Calculated properties

NaCl-type strontium telluride was studied in DFT (LDA), where its volume equals 34.7 Å³/atom.

Within DFT (LDA), BN (P-6m2) (-3% biaxial strain in the (0001) plane) is found to have a volume of 8.1 Å³/atom. In the lab, unstrained BN (F-43m) shows a volume of 5.91 Å³/atom (diffraction).

α-CsCl (Pm-3m) was studied in DFT-r2SCAN, where its volume equals 35.5 Å³/atom. In the lab, it shows a volume of 35.04 Å³/atom (diffraction).

Within DFT-r2SCAN, ordered Ge0.5Si0.5O2 (I-4, no. 82) is found to have a volume of 15.3 Å³/atom.

Co6NbTi (P-6m2, no. 187) was studied in SevenNet-l3i5 (machine-learned potential), where its volume equals 11.9 Å³/atom.

half-Heusler FeTaSb was studied in DFT (LDA), where its volume equals 16.5 Å³/atom.

Within PET-OMAD-S (machine-learned potential), half-Heusler yttrium platinum antimonide (at 2 gigapascals) is found to have a volume of 22.8 Å³/atom. Measurements on YPtSb (F-43m) at ambient pressure find a volume of 23.05 Å³/atom (diffraction).

Within PET-MAD-S 1.6 (machine-learned potential), O3-lithium cobalt oxide (at 1.5 gigapascals) is found to have a volume of 7.9 Å³/atom. When LiCoO2 (R-3m) at ambient pressure is measured, the volume is 8.04 Å³/atom (298 K, diffraction).

Within MACE-MPA-0 (machine-learned potential), B2 MoTa (m/n superlattice, m = 1, n = 1) is found to have a volume of 16.9 Å³/atom.

AuCaSb (F-43m, no. 216) was studied in DFT-PBEsol, where its volume equals 25.1 Å³/atom. In the lab, AuCaSb (P63/mmc) shows a volume of 23.85 Å³/atom (diffraction).

rock-salt scandium antimonide (at 3 gigapascals) was studied in DFT (LDA), where its volume equals 22.7 Å³/atom. Experimentally, ScSb (Fm-3m) at ambient pressure has a volume of 25.14 Å³/atom (diffraction).

TiTa2C3 (P-3m1) was studied in DFT-PBEsol, where its volume equals 10.6 Å³/atom.

Within PET-MAD-S 1.6+D3(BJ) (machine-learned potential), cesium hexachloroplumbate(IV) (Cs2PbCl6) (Fm-3m, no. 225) ((001) plane strained biaxially by +2.4%) is found to have a volume of 32.0 Å³/atom. In experiments on unstrained Cs2PbCl6 (Fm-3m), the volume is 31.38 Å³/atom (diffraction).

hcp Y (P63/mmc) (at 1.5 GPa) was studied in PW91, where its volume equals 31.4 Å³/atom. As measured, Y (P63/mmc) at ambient pressure has a volume of 33.01 Å³/atom (diffraction).

Within DFT-PBE, ordered W0.5Mo0.5C (Imm2, no. 44) is found to have a volume of 10.4 Å³/atom.

Within DFT-PBEsol, ordered W0.8Mo0.2 (R-3m, no. 166) is found to have a volume of 15.6 Å³/atom.

C15 Mo2Zr ((001) plane strained biaxially by -2.4%) was studied in PET-OMat-S (machine-learned potential), where its volume equals 18.0 Å³/atom. In experiments on unstrained Mo2Zr (Fd-3m), the volume is 18.20 Å³/atom (diffraction).

In2BP3 (I-4m2, no. 119) was studied in PET-OMAD-S (machine-learned potential), where its volume equals 20.0 Å³/atom.

AgGaTe2 (I-42d) was studied in PET-OMAD-S (machine-learned potential), where its volume equals 30.0 Å³/atom. As measured, AgGaTe2 (I-42d) has a volume of 29.51 Å³/atom (diffraction).

Within RPBE, B2AsSb (R3m, no. 160) (+1.5% uniaxial deformation along [0001]) is found to have a volume of 16.7 Å³/atom.

B11 AgZr (at 6 gigapascals) was studied in DFT-PBEsol, where its volume equals 18.5 Å³/atom. Experimentally, AgZr (P4/nmm) at ambient pressure has a volume of 19.85 Å³/atom (diffraction).

rock-salt lutetium monosulfide (Fm-3m, no. 225) was studied in DFT-PBEsol, where its volume equals 18.8 Å³/atom. As measured, it has a volume of 18.85 Å³/atom (diffraction).

Au2Ba (P6/mmm, no. 191) was studied in DFT-PBEsol, where its volume equals 27.2 Å³/atom. When it is measured, the volume is 27.44 Å³/atom (diffraction).

brucite MgH2O2 (P-3m1, no. 164) (-1% uniaxial deformation along [11-20]) was studied in PET-OMat-S+D3(BJ) (machine-learned potential), where its volume equals 7.9 Å³/atom. Measurements on unstrained MgH2O2 (P-3m1) find a volume of 8.15 Å³/atom (diffraction).